Simulation summary

| compound | symmetry | case | experiment | method | remark | result |
|---|---|---|---|---|---|---|
| Cr3Si-type Ta3Si | - | - | - | GGA-PBEsol | - | N(E) within ~0.2 eV of EF 1.081 states/eV per atom |
| Ni-Bi compound Ni2Bi3 | P-3m1, no. 164 | using the Ni2In3 cell parameters | - | GGA-PBE | - | N(E) within ~0.2 eV of EF 0.450 states/eV per atom |
| tantalum titanium silicide (TaTi3Si4) | Pmmm, no. 47 | - | - | GGA-PBEsol | - | N(E) within ~0.2 eV of EF 0.578 states/eV per atom |
| SnSeTe | - | 2D form | - | GGA-PBEsol | - | N(E) within ~0.2 eV of EF 0.392 states/eV per atom |
| AlB2-type NbB2 | - | under uniaxial strain of +1% in the [0001] direction | - | rev-vdW-DF2 | - | N(E) within ~0.2 eV of EF 0.341 states/eV per atom; mean Fermi speed 8.326 10⁵ m/s |
| tin phosphide (SnP3) | R-3m, no. 166 | - | - | GGA-PBE | - | N(E) within ~0.2 eV of EF 0.235 states/eV per atom |
| calcium titanium tantalum oxide (Ca2TiTaO6) | P4/mmm, no. 123 | - | - | GGA-PBEsol | - | N(E) within ~0.2 eV of EF 0.201 states/eV per atom |
| strontium copper oxide (Sr2CuO4) | I4/mmm, no. 139 | +3% [001] uniaxial strain, lateral dimensions fixed | - | vdW-DF | doubtful | N(E) within ~0.2 eV of EF 0.642 states/eV per atom |
| Sr2MnS4 | I4/mmm | - | - | PW91 | - | N(E) within ~0.2 eV of EF 0.404 states/eV per atom; spin polarization near the Fermi level 35.48 %; max. atomic spin moment ms 2.890 μB |
| hafnium nickel germanide (HfNiGe2) | Pmn2_1, no. 31 | under uniaxial strain of +1.2% in the [001] direction | - | GGA-PBE | - | N(E) within ~0.2 eV of EF 0.391 states/eV per atom |
| TaWSeTe3 | P3m1, no. 156 | - | - | GGA-PBE | - | N(E) within ~0.2 eV of EF 0.520 states/eV per atom |
| RbMoRuAs2 | I-4m2 | +2.4% uniaxial strain along [110] | - | GGA-PBEsol | - | N(E) within ~0.2 eV of EF 0.632 states/eV per atom |
| PtZnSn8 | C222 | - | - | GGA-PBEsol | - | N(E) within ~0.2 eV of EF 0.480 states/eV per atom |
| WVGe2Si2 | P4/mmm, no. 123 | under biaxial strain of +2% in the (001) plane | - | GGA-PBEsol | - | N(E) within ~0.2 eV of EF 0.355 states/eV per atom; energy relative to the unstrained structure 12.88 meV/atom; avg. in-plane stress (+ = tension) 7.616 GPa |
| Se | Pm-3m, no. 221 | under biaxial strain of +3.6% in the (001) plane | - | LDA | - | N(E) within ~0.2 eV of EF 0.540 states/eV per atom |
| bcc In | - | - | - | r²SCAN | - | N(E) within ~0.2 eV of EF 0.462 states/eV per atom; c11 39.13 GPa; c12 43.16 GPa; c44 6.65 GPa |
| tin rhenium telluride (SnReTe4) | P2/m, no. 10 | - | - | GGA-PBEsol | - | N(E) within ~0.2 eV of EF 0.438 states/eV per atom |
| MnGe | P213 | - | - | r2SCAN+rVV10 | doubtful | N(E) within ~0.2 eV of EF 0.461 states/eV per atom; spin polarization near the Fermi level -13.30 % |
| Co-Ag-Cu compound CoAg2Cu5 | P3m1, no. 156 | under uniaxial strain of -0.75% in the [1-100] direction | - | WC | - | N(E) within ~0.2 eV of EF 0.486 states/eV per atom; spin polarization near the Fermi level -38.06 %; max. atomic spin moment ms 1.667 μB; energy relative to the unstrained structure 0.325 meV/atom; applied uniaxial stress (σ > 0 for tension) -1.185 GPa |
| TiTa | P4/mmm | - | - | SCAN | - | N(E) within ~0.2 eV of EF 1.378 states/eV per atom |
| Au-Pd-Ag compound Au2PdAg | F-43m, no. 216 | - | - | r²SCAN | - | N(E) within ~0.2 eV of EF 0.270 states/eV per atom; mean Fermi speed 9.803 10⁵ m/s |
| L12 MnPt3 | Pm-3m, no. 221 | - | ordered moment 3.6 μB (for Mn, 77 K, neutron diffraction with magnetization) | r²SCAN | - | N(E) within ~0.2 eV of EF 0.693 states/eV per atom; spin polarization near the Fermi level 21.09 %; max. atomic spin moment ms 4.065 μB |
| hcp Au | - | - | - | LDA | - | N(E) within ~0.2 eV of EF 0.295 states/eV per atom; mean Fermi speed 12.88 10⁵ m/s |
| ruthenium tin carbide (Ru3SnC) | Pm-3m, no. 221 | using the Mn3SnC cell parameters | - | GGA-PBE | - | N(E) within ~0.2 eV of EF 0.237 states/eV per atom |